{"compound": "Ho2Co2Al", "space_group": "Immm", "method": "DFT-r2SCAN", "electronic DOS at the Fermi energy [per eV per atom]": 0.71}
{"compound": "Rb4U3PuTe8", "space_group": "#166", "method": "r2SCAN+rVV10", "5f orbital population per Pu atom (occupied states)": 5.5, "centroid of the occupied Pu 5f PDOS (E_F = 0) [eV]": -1.18, "5s orbital population per Te atom (occupied states)": 1.7, "centroid of the occupied Te 5s PDOS (E_F = 0) [eV]": -11.15, "5p orbital population per Te atom (occupied states)": 4.7, "centroid of the occupied Te 5p PDOS (E_F = 0) [eV]": -2.81}
{"compound": "Na4UMo4O16", "space_group": "#88", "method": "r2SCAN+U", "bulk elastic modulus [GPa]": 47}
{"compound": "Li2SrPuO6", "space_group": "R-3", "method": "r2SCAN shifted to the HSE06 gap with spin–orbit coupling", "refractive index perpendicular to the c axis at 589 nm": 2.94, "index of refraction for c-polarized light (589 nm)": 2.19}
{"compound": "BaSrMgNbO6", "space_group": "#216", "method": "DFT-r2SCAN", "net magnetization [T]": 0.088, "P(E_F) [%]": -98}
{"compound": "NbOIBr2", "space_group": "#5", "method": "r2SCAN+rVV10", "shear modulus G [GPa]": 12.3, "Young modulus [GPa]": 30.2, "Poisson ratio (ν)": 0.23, "mass density [g cm⁻³]": 4.75, "inverse volume compressibility [GPa]": 16.1, "universal elastic anisotropy index": 1.5}
{"compound": "cubic BaSnO3", "space_group": "Pm-3m", "method": "DFT-r2SCAN", "cell volume per atom [Å³/atom]": 14.1, "experiment": "volume 13.87 Å³/atom (diffraction)"}
{"compound": "MgZn2Sb2", "space_group": "P-3m1", "method": "DFT-r2SCAN", "ε_1 at 633 nm": 24, "Im(ε) at 633 nm": 13}
{"compound": "W3O8", "space_group": "#13", "method": "r2SCAN+U", "elastic stiffness C46 [GPa]": -7.8}
{"compound": "C6H15Cu6NS5", "space_group": "#2", "method": "r2SCAN+rVV10", "effective mass of holes in a direction inclined at 10° to [110] [mₑ]": 2.1, "effective mass of holes in a direction inclined at 20° to [1−10] [mₑ]": 4.6, "hole effective mass at 17 degrees from the direction perpendicular to the ab plane [mₑ]": 5.7}
{"compound": "BaSi(AsO4)2", "space_group": "#12", "method": "DFT-HSE06", "calculated smallest direct gap [eV]": 5.76, "calculated electronic band gap E_g with SOC included [eV]": 5.63}
{"compound": "CaPdNpO6", "space_group": "P-31c", "method": "DFT-r2SCAN", "cell volume per atom [Å³/atom]": 13.7}